Task: estimate the HSE06 result for BaThO3 (barium thorate) (space group Pnma).
Answer: calculated least direct gap 5.53 eV

Task: estimate the PBE result for PtGaSi (space group F-43m).
Answer: calculated band gap 0.00 eV

Q: What does r²SCAN give for ordered Cs0.5Rb1.5Te (space group P21/m)?
A: The density is 3.71 g/cm³, the energy above competing phases is 5 meV/atom and the cohesive energy is 2.46 eV/atom.

Task: estimate the DD-r2SCANH with spin-orbit coupling result for RbF·H2O (space group Pnma).
Answer: excess of the least direct gap over the band gap by DD-r2SCANH 0.00 eV

Q: What does r²SCAN give for Sr3CaMn2FeO10 (space group I4mm)?
A: The formation energy is -2.57 eV/atom.

Task: estimate the PBE result for Ti5Ga4 (space group P63/mcm).
Answer: net magnetic moment 0.00 μB/atom

Task: estimate the G0W0@HSE06 result for NiCrO3 (space group R-3) (start: HSE06).
Answer: band gap by G0W0 from HSE06 1.71 eV, least direct gap within one spin by G0W0 from HSE06 1.96 eV, splitting of the conduction edge between the spins by G0W0 from HSE06 1.18 eV and splitting of the valence edge between the spins by G0W0 from HSE06 0.38 eV

Task: estimate the r2SCAN+U result for WO(PO4) (space group Pna21).
Answer: net magnetic moment 0.14 μB/atom

Q: What does r²SCAN give for Na2CuAlP2 (space group P-4m2)?
A: The volume is 17.8 Å³/atom.

Task: estimate the rev-vdW-DF2 result for AcHCl2 (space group P63/mmc).
Answer: calculated band gap of a free layer 4.67 eV

Task: estimate the PBE result for Tb2PdAg (space group Fm-3m).
Answer: density 9.58 g/cm³, energy above competing phases 36 meV/atom and states at Fermi level 0.74 per eV per atom

Q: What does r2SCAN+D3 give for SiH4 (monosilane) (space group I-42m)?
A: The density is 0.81 g/cm³ and the energy above competing phases is 6 meV/atom.

Task: estimate the PBE result for BaCeN2 (space group P63/mmc).
Answer: density 6.81 g/cm³, energy above competing phases -71 meV/atom and cohesive energy 5.25 eV/atom

Q: What does PBE give for Ag3V3O8 (space group P-3)?
A: The net magnetic moment is 0.12 μB/atom.

Task: estimate the DD-r2SCANH with spin-orbit coupling result for Cs2Te3 (space group Cmc21).
Answer: calculated band gap 1.32 eV

Q: What does r2SCAN+rVV10 give for VIBr2 (space group C2/c)?
A: The volume is 30.5 Å³/atom.

Q: What does r²SCAN give for Nb3Sb2Te5 (space group I-43m)?
A: The bulk modulus is 98 GPa.

Q: What does r2SCAN+rVV10 give for Cs3V2Cl9 (space group P-3m1)?
A: The density is 3.55 g/cm³, the energy above competing phases is 35 meV/atom and the cohesive energy is 3.75 eV/atom.

Q: What does r²SCAN give for VSi2 (vanadium disilicide) (space group Fddd)?
A: The bulk modulus is 184 GPa.
Measurements on VSi2 (P6222) find a bulk modulus of 167.2 GPa (single crystal, Hill average of measured single-crystal elastic constants).

Q: What does PBE give for Na2HF (space group Pnma)?
A: The volume is 16.1 Å³/atom.

Task: estimate the G0W0@r2SCAN result for Ta3SI7 (space group Cm) (start: r²SCAN).
Answer: least direct gap by G0W0 from r2SCAN 1.34 eV and excess of the least direct gap over the band gap by G0W0 from r2SCAN 0.10 eV

Q: What does r²SCAN give for Pd2ScO4 (space group I41/a)?
A: The volume is 10.8 Å³/atom.

Task: estimate the r2SCAN+rVV10 result for Ca2Ga2SiO6(OH)2 (space group I-42m).
Answer: volume 11.7 Å³/atom
Experimentally, Ca2Ga2SiO6(OH)2 (I-4) has a volume of 11.89 Å³/atom (diffraction).

Q: What does r2SCAN+U give for La2CoRhO6 (space group C2/m)?
A: The formation energy is -2.51 eV/atom.

Q: What does r2SCANh give for Fr2SiS3 (space group C2/m)?
A: The net magnetic moment is 0.00 μB/atom.

Task: estimate the GW (G0W0@r2SCAN) result for LiBO2 (lithium metaborate) (space group Pca21).
Answer: calculated band gap 11.63 eV
In the lab, LiBO2 (P21/c) shows an optical gap of 7.56 eV (vacuum-UV transmission cutoff).

Task: estimate the PBE result for MgGa2SiN4 (space group Pc).
Answer: volume 11.3 Å³/atom

Q: What does r²SCAN give for YbOs2Si2 (space group I4/mmm)?
A: The shear modulus is 83 GPa and the Young's modulus is 213 GPa.

Q: What does r²SCAN give for Sr6PtHg3 (space group Immm)?
A: The density is 6.38 g/cm³, the energy above competing phases is 27 meV/atom, the cohesive energy is 2.33 eV/atom and the states at Fermi level is 0.65 per eV per atom.

Q: What does r²SCAN give for K4Mn3Br12 (space group I4/m)?
A: The formation energy is -1.45 eV/atom.

Task: estimate the r²SCAN result for LaAuGe (space group P-6m2).
Answer: volume 24.1 Å³/atom
When LaAuGe (P63mc) is measured, the volume is 23.45 Å³/atom (diffraction).

Q: What does HSE06 give for Li4SiO4 (tetralithium orthosilicate) (space group P-421c)?
A: The net magnetic moment is 0.00 μB/atom.